Calculated properties

Cr3Si-type RhNb3
functional: DFT (PBEsol)
bulk elastic modulus: 220 GPa

InMgZr2 [I4/mmm]
functional: DFT (PBEsol)
N(E) within ~0.2 eV of E_F: 0.919 states/eV per atom
mean Fermi speed: 3.852 10⁵ m/s
Hill-averaged shear modulus G_H: 37.40 GPa
Hill-averaged Young's modulus: 98.30 GPa
elastic tensor component C11: 130.1 GPa
elastic tensor component C12: 62.27 GPa

CsLiS [P4/nmm]
functional: DFT (PBEsol)
remark: doubtful
harmonic average of the effective mass of holes over crystal directions: 1.190 m_e

PdCaF6 [Fm-3m]
functional: r2SCAN meta-GGA
min. optical phonon freq. at Γ (imag. as negative): -51.37 1/cm
one-third of the trace of the high-frequency dielectric tensor: 2.250
mean long-wavelength refractive index: 1.500
n_e − n_o: 0.000

Ru2W2Ta [I4/mmm]
functional: r2SCAN meta-GGA
(ρλ)_c: 20.25 10⁻¹⁶ Ω m²

Ga5InP6 [R3]
functional: PET-MAD-S 1.6 (machine-learned potential)
min. optical phonon freq. at Γ (imag. as negative): 73.83 1/cm

CaHg3F8 [Pm-3m]
functional: DFT-LDA
Hill-averaged shear modulus G_H: 29.86 GPa
Hill-averaged Young's modulus: 82.59 GPa
highest Gamma-point phonon wavenumber of the calculated cell: 396.5 1/cm
mixing energy relative to CaF2 and HgF2 in the Fm-3m structure: -4.162 meV/atom
isotropic Poisson ratio (VRH): 0.383
aggregate compressional wave velocity V_P: 4.382 km/s

SnHgAg2STe3 [Cm]
functional: DFT-LDA
bulk elastic modulus: 51 GPa

Pd2CoRhAs2 [P-4m2]
functional: HSE06 hybrid DFT
N(E) within ~0.2 eV of E_F: 0.129 states/eV per atom

β-mercury sulfide [F-43m], +0.5% uniaxial strain parallel to [001]
functional: BLYP
remark: without LO-TO splitting
top zone-centre optical mode: 135 1/cm
lab value: HgS (F-43m): highest zone-centre phonon = 177 cm⁻¹ (film, optical spectra)

Bi2ScNaO6 [R3]
functional: N12
remark: doubtful: it includes the strain energy of another functional's geometry
formation energy per atom: -1.75 eV/atom

ZnAg5Sr [I-4m2]
functional: DFT (PBEsol)
intrinsic resistivity at 300 K: 12.8 μΩ cm

CuCaTeF [P4/nmm], +0.75% equibiaxial strain in (001)
functional: r2SCANh
V/N: 19.0 Å3/atom

LuCuO2 [P63/mmc]
functional: PET-OMAD-S (machine-learned potential)
min. optical phonon freq. at Γ (imag. as negative): 28.39 1/cm

MgHgSe2 [R3m]
functional: r2SCAN meta-GGA
min. optical phonon freq. at Γ (imag. as negative): 33.04 1/cm
phonon thermal conductivity perpendicular to the c-axis at 300 K: 2.444 W/mK

Al2NiAgTi2 [P-6m2]
functional: r2SCAN meta-GGA
V/N: 15.1 Å3/atom